- Al3GaIn2Sb6 (space group C222): r²SCAN volume per atom 31 Å^3/atom
- Pt3YP (space group P4mm): PBEsol volume per atom 17 Å^3/atom
- BiOsBa2O6 (space group R-3), +1.5% [1-100] uniaxial strain: r2SCAN+D3(BJ) (remark: not the ground state) magnetization M 0.3 μB/atom
- Mg2NF (space group I41/amd), +1% biaxial strain in the (110) plane: WC calculated direct band gap 2.229 eV
- IrCoRuW (space group Pmmm): HSE06 volume per atom 13 Å^3/atom
- CdZnPt8Co2 (space group I4/mmm), at a pressure of 10 GPa: rev-vdW-DF2 magnetization M 0.4 μB/atom
- InSb (indium antimonide): r2SCAN-L volume per atom 35 Å^3/atom; vs expt.: volume = 33.85 Å³/atom (diffraction)
- BAl6Sb6As (space group R3m): HSE06 calculated direct band gap 0.271 eV
- Au4KRbP2 (space group I-4): PBEsol lowest ω_opt(Γ) (< 0 if imaginary) 10.49 cm-1
- PbGe3Si (space group Imm2), -3% [010] uniaxial strain: PET-MAD-S 1.6 (machine-learned potential) (remark: without LO-TO splitting) maximum zone-center phonon frequency (no LO-TO splitting) 428 cm-1
- wurtzite zinc telluride, -0.75% [11-20] uniaxial strain: PBEsol (remark: without LO-TO splitting) maximum zone-center phonon frequency (no LO-TO splitting) 185 cm-1; vs expt.: unstrained ZnTe (zinc blende, F-43m): highest zone-centre phonon = 177 cm⁻¹ (single crystal, 300 K, off-resonance Raman)
- Zn4CdO5 (space group C2/m): MACE-MPA-0 (machine-learned potential) heat of formation -1.3 eV per atom
- Pt2SrBa3I2 (space group Pm): PET-MAD-S 1.6 (machine-learned potential) volume per atom 36 Å^3/atom
- ZrIn2F6 (space group P-3m1): rVV10 average electron effective mass 0.59 m₀
- PtTe2 (space group P-3m1), -0.8% biaxial strain in the (0001) plane: rSCAN calculated band gap Eg 0.0 eV; vs expt.: PtTe2 (1T monolayer, P-3m1): band gap = 0.51 eV (monolayer, film, scanning tunneling spectroscopy)
- PbB2Se2S2 (space group C2): PBEsol heat of formation -0.4 eV per atom
- In4Au3 (space group R-3m): OFR2 DOS near EF (about ±0.2 eV) 0.364 states/eV per atom
- Li5Se (space group P-62m), at the lattice parameters of Ag5Se: r²SCAN ρ0λ along c 22.15 10⁻¹⁶ Ω m²
- TaNbMo2C2 (space group P3m1): MACE-MPA-0 (machine-learned potential) volume per atom 13 Å^3/atom
- Ga2TiMg (space group P4/mmm): PBEsol C13 60.31 GPa, C33 177.1 GPa, C44 68.89 GPa, polarization-averaged intraband plasma energy 4.711 eV, ab-plane unscreened plasma frequency 4.542 eV, c-axis unscreened plasma energy 5.031 eV
- HfTeSe2S2 (space group P-1): SevenNet-l3i5+D3(BJ) (machine-learned potential) B0 32 GPa
- In2Si2S3O3 (space group P1), -2% [001] uniaxial strain: r²SCAN calculated direct band gap 2.156 eV
- SrLi4P2 (space group R-3m): LDA calculated band gap Eg 0.8 eV
- RuWV4 (space group Cmmm), biaxial ε∥ = -3%, (001) plane: HSEsol calculated band gap Eg 0.0 eV